Calculated properties

| Formula | Space group | Case | Functional | Remark | Result | experiment |
|---|---|---|---|---|---|---|
| InAl4As2Sb3 | Cm | - | r2SCAN | - | m$_{e}$* 0.27 m_0 | - |
| hexagonal MnCoGe | P63/mmc | - | LDA | - | atomic volume 11 Å3/atom | - |
| V2MoCr | Fm-3m | - | HSE06 | - | atomic volume 13 Å3/atom | - |
| TiRu$_{2}$Ge | P4/mmm | - | GAM | without LO-TO splitting | highest Γ-point phonon frequency 284 cm-1 | - |
| Rb$_{2}$CaThSe$_{4}$ | P2/m | - | r²SCAN+D3(BJ)+SOC | - | E$_{f}$ -2.0 eV per atom | - |
| ZrTiAu | I4mm | - | RPA@r²SCAN | - | E$_{f}$ -0.4 eV per atom | - |
| Sc$_{2}$Co$_{2}$MnFeGe$_{4}$ | C222 | - | PBEsol+DMFT | not the ground state | largest paramagnetic-state d-shell local moment at long times 2.794 μB; instantaneous d-shell moment (maximum over sites) 3.118 μB | - |
| Zr$_{2}$S$_{3}$Te | Pmn2$_{1}$ | - | r²SCAN+rVV10 | - | atomic volume 26 Å3/atom | - |
| Cu$_{2}$SbTe | Amm2 | - | r2SCAN | - | atomic volume 21 Å3/atom | - |
| Cd$_{5}$BeS$_{4}$Se$_{2}$ | Pmm2 | - | PBEsol | - | calculated band gap E$_{g}$ 1.0 eV | - |
| Mg3Ga3Si2TaO14 | P321 | - | PBEsol | - | atomic volume 11 Å3/atom | - |
| Hg3SSeTe | P3m1 | - | PET-OMat-S (machine-learned potential) | - | incompressibility 40 GPa | - |
| RhCo$_{4}$ | R$\bar{3}$m | - | PBEsol | without LO-TO splitting | highest Γ-point phonon frequency 282 cm-1 | - |
| LiYAuIn | F$\bar{4}$3m | on the lattice of LiYAuAl | HSE06 | - | calculated smallest direct gap 1.423 eV | - |
| TiPtAg | I4mm | - | HISS | - | electronic density of states near the Fermi level (within about 0.2 eV) 0.267 states/eV per atom; mean Fermi velocity ⟨v$_{F}$⟩ 5.996 10⁵ m/s | - |
| Mg$_{3}$Cu$_{2}$In | P4/mmm | - | r²SCAN+SOC | - | E$_{f}$ -0.1 eV per atom | - |
| SrSnN | P4/nmm | - | optB88-vdW | - | electronic density of states near the Fermi level (within about 0.2 eV) 0.213 states/eV per atom | - |
| Ag$_{2}$SnTe$_{3}$ | Imm2 | - | r2SCAN | without LO-TO splitting | highest Γ-point phonon frequency 189 cm-1 | - |
| BaMgO$_{2}$ | P4/nmm | - | AK13 | - | m$_{e}$* 0.63 m_0 | - |
| YInCO | R$\bar{3}$m | - | HSE06 | without LO-TO splitting | highest Γ-point phonon frequency 595 cm-1 | - |
| beta-gallium telluride | - | +2.4% uniaxial strain along [1-100] | rVV10 | - | atomic volume 32 Å3/atom | unstrained GaTe (C2/m): volume 29.94 Å³/atom (diffraction) |
| ScZrCu$_{2}$Ga$_{2}$ | P$\bar{6}$m2 | on the lattice of YZrCu2Ga2 | r2SCAN | - | electronic density of states near the Fermi level (within about 0.2 eV) 0.698 states/eV per atom; orientationally averaged unscreened plasma frequency 3.159 eV; ħω_p,ab 3.332 eV; Drude plasma frequency for light polarized along c 2.782 eV; ρ$_{0λ}$ averaged over transport directions 16.29 10⁻¹⁶ Ω m²; ρλ perpendicular to the c-axis 16.04 10⁻¹⁶ Ω m² | - |
| chalcopyrite copper aluminum disulfide | I$\bar{4}$2d | +3% biaxial strain in the (110) plane | LDA | - | energy relative to the unstrained structure 16.44 meV/atom; mean in-plane normal stress in the tension-positive convention 4.893 GPa | - |
| HfCoP | P$\bar{6}$2m | - | SOGGA | - | E$_{f}$ -1.2 eV per atom | - |
| SrIrFeB$_{2}$ | I$\bar{4}$m2 | - | HSE06 | - | calculated band gap E$_{g}$ 0.0 eV | - |
| TiVW$_{6}$ | P4/mmm | - | PET-MAD-S 1.6 (machine-learned potential) | - | elastic tensor component C$_{44}$ 100.2 GPa; Poisson's ratio (Voigt–Reuss–Hill average) 0.302; polycrystalline longitudinal sound velocity 4.652 km s⁻¹; polycrystalline transverse sound velocity 2.475 km s⁻¹; Debye characteristic temperature from elastic data 329.2 K | - |
| Ca$_{2}$AlBiO$_{6}$ | R3 | - | MACE-MPA-0 (machine-learned potential) | - | atomic volume 13 Å3/atom | - |
| RbKPdBr$_{4}$ | Pmmm | at 6 GPa | HSE06 | - | minimum optical phonon frequency ω$_{min}$ at the Γ point (imaginary modes negative) 78.16 cm-1 | - |
| SnSi$_{3}$ | P$\bar{6}$m2 | -0.5% uniaxial strain along [0001] | r2SCAN | - | mean ε$_{trans}$ 0.075 % | - |
| BeZnSe2 | Cm | - | PBEsol | - | total (electronic + ionic) dielectric constant 9 | - |
| Rb$_{2}$MgSnSe$_{4}$ | I$\bar{4}$ | - | DD-RSH-CAM | - | calculated band gap E$_{g}$ 3.6 eV | - |
| Rb$_{2}$SrIn | P4/mmm | on the lattice of Ba2SrIn | r2SCAN | - | orientationally averaged unscreened plasma frequency 3.353 eV; ħω_p,ab 3.741 eV; Drude plasma frequency for light polarized along c 2.396 eV; ρ$_{0λ}$ averaged over transport directions 17.91 10⁻¹⁶ Ω m²; ρλ perpendicular to the c-axis 15.05 10⁻¹⁶ Ω m²; ρλ figure of merit for c-axis transport 28.88 10⁻¹⁶ Ω m² | - |